lanthanum copper sulfide LaCuS2 in P3m1, #156, pressurized to 3 GPa / HSE06 / calculated energy band gap 2.44 eV
rubidium potassium copper oxide Rb3KCu4O4 in Imm2, #44 / HSE06 / calculated energy band gap 2.46 eV
cobalt aluminum germanide Co2AlGe in P4/mmm, #123 / HSE12s (remark: doubtful; without LO-TO splitting) / highest optical phonon frequency at Γ 332 cm⁻¹
beryllium oxide BeO in F-43m, #216, pressurized to 2 GPa / PBEsol / volume per atom 6.8 A^3/atom; vs lab value: BeO (P63mc) at ambient pressure: volume = 6.90 Å³/atom (diffraction)
ruthenium aluminum germanide Ru4Al3Ge in Pmmm, #47 / r2SCAN / enthalpy of formation -0.63 eV atom⁻¹
indium aluminum phosphide InAlP2 in P-4m2, #115 / PBEsol on HSE06 bands+SOC / 300 K electron mobility averaged over x, y and z 307.9 cm² V⁻¹ s⁻¹ / electron mobility in the ab plane at room temperature 246.9 cm² V⁻¹ s⁻¹ / c-axis component of the electron mobility tensor at room temperature 429.8 cm² V⁻¹ s⁻¹ / average electron mobility in the strained plane at room temperature 338.3 cm² V⁻¹ s⁻¹ / μe,⊥(300 K) along the strain-plane normal 246.9 cm² V⁻¹ s⁻¹ / orientation-averaged mobility of holes at room temperature 193.2 cm² V⁻¹ s⁻¹; vs lab value: Al0.5In0.5P (alloy, F-43m): electron mobility = 400 cm²/(V s) (1e+17 carriers per cm³, 300 K, n-type, Se-doped)
Se3SiTl2 in P-1, #2, (001) biaxial strain, ε∥ = -2.4%, ε⊥ = 0 / HSE06 / calculated minimum direct energy gap 2.433 eV / strain energy Es 2.938 meV atom⁻¹ / half-trace of the in-plane stress tensor (compression negative) -0.701 GPa
Br2CsI4In2Y in P1, #1, +2% uniaxial deformation along [001], cell otherwise fixed / r2SCAN (remark: doubtful: this method may have relaxed the cell to another structure than the given one) / average high-frequency dielectric constant 3.771
CdClI2 in C2, #5 / HSE06 / calculated energy band gap 2.76 eV
copper indium gallium sulfide Cu2InGaS4 in I-4, #82 / r2SCAN / volume per atom 22.5 A^3/atom
AsMg2Rb2Sb in P4mm, #99 / PBEsol / ρ 3.749 g/cm3 / avg. NN distance rNN 3.066 angstrom / cell parameter a 4.716 angstrom / lattice parameter c 8.288 angstrom / average distance from the Rb site to its 13 nearest neighbors 3.829 angstrom
Ca3F2Si in Cmcm, #63 / PBE0 / elastic-constant Debye temperature TD 403.9 K
GeSi3 in P2/m, #10 / LDA / calculated minimum direct energy gap 0.484 eV
strontium thorium fluoride SrThF6 in Fm-3m, #225 / r2SCAN (remark: doubtful) / directionally averaged hole effective mass (harmonic mean) 1.943 m_0
manganese oxide MnO in Cmc21, #36, under biaxial strain of -1% in the (001) plane / PBEsol (remark: doubtful: it relaxed to a cell whose proportions differ from the given one's by over 8%) / largest normal-mode wavenumber at the simulation cell's Brillouin-zone center 507.9 cm⁻¹ / largest atomic spin magnetic moment 3.688 μB / strain energy Es 0.691 meV atom⁻¹ / half-trace of the in-plane stress tensor (compression negative) -0.898 GPa; vs lab value: unstrained MnO (Fm-3m): ordered moment = 4.79 μB (for Mn)
barium phosphide Ba2P in Fm-3m, #225 / LDA / volume per atom 35.0 A^3/atom
scandium titanium sulfide Sc2TiS4 in Cmmm, #65, using the Sc2HfS4 cell parameters / HSE12s / calculated energy band gap 0.00 eV
ZrPtSn in F-43m / DSH / calculated minimum direct energy gap 1.798 eV
vanadium palladium nickel germanide VPdNi2Ge2 in P4mm, #99, pressurized to 5 GPa / LDA / density of states within about 0.2 eV of the Fermi energy 0.894 states/eV per atom
calcium magnesium germanide CaMgGe in P4/nmm, #129 / PET-OMat-S (machine-learned potential) / bulk modulus B 43 GPa
NbNi2 in Cmcm, +1.6% biaxial strain in the (001) plane / r2SCAN / density of states within about 0.2 eV of the Fermi energy 0.681 states/eV per atom / strain energy Es 7.723 meV atom⁻¹ / half-trace of the in-plane stress tensor (compression negative) 5.320 GPa
niobium palladium germanide NbPdGe in I4mm, #107 / SevenNet-l3i5 (machine-learned potential) (remark: doubtful: it relaxed to a cell whose proportions differ from the given one's by over 8%) / Hill shear modulus 23.23 GPa / E_Hill 66.66 GPa / C11 171.3 GPa / C12 155.5 GPa / C13 173.9 GPa / C33 247.4 GPa
intermetallic Ta2CoAl3 in R-3m, #166, pressurized to 5 GPa / BEEF-vdW / density of states within about 0.2 eV of the Fermi energy 0.795 states/eV per atom
cadmium mercury zinc telluride CdHg2ZnTe4 in Cm, #8 / HSE06 / calculated energy band gap 0.75 eV
zinc-blende SiSn / r2SCAN / largest normal-mode wavenumber at the simulation cell's Brillouin-zone center 350.0 cm⁻¹ / mixing energy relative to Si and Sn in the Fd-3m structure 148.1 meV atom⁻¹
Tl2ZnGeS4 in I-42m / GW (G₀W₀@HSE06) / calculated energy band gap 1.78 eV
strontium tin telluride SrSn2Te3 in P-3m1, #164 / rev-vdW-DF2 / elastic-constant Debye temperature TD 212.6 K
BGa3P3Sb in Amm2, #38 / PBEsol / volume per atom 19.5 A^3/atom
HfTiIr2Au2Ga2 in P-4m2 / PBEsol / enthalpy of formation -0.50 eV atom⁻¹
Al3As2InSb2 in R3m, #160 / PET-OMAD-S (machine-learned potential) / C44 24.30 GPa / Hill-averaged Poisson ratio 0.283 / empirically estimated Vickers hardness 4.167 GPa / polycrystalline P-wave velocity 4.511 km/s / transverse elastic wave velocity in the polycrystal 2.479 km/s / elastic-constant Debye temperature TD 273.5 K
intermetallic Ta3Cr in P4/mmm, #123 / HISS / lowest ω_opt(Γ) (< 0 if imaginary) 94.41 cm⁻¹
barium platinum hydride Ba2PtH4 in I4/mmm, #139 / HSE06 / enthalpy of formation -0.68 eV atom⁻¹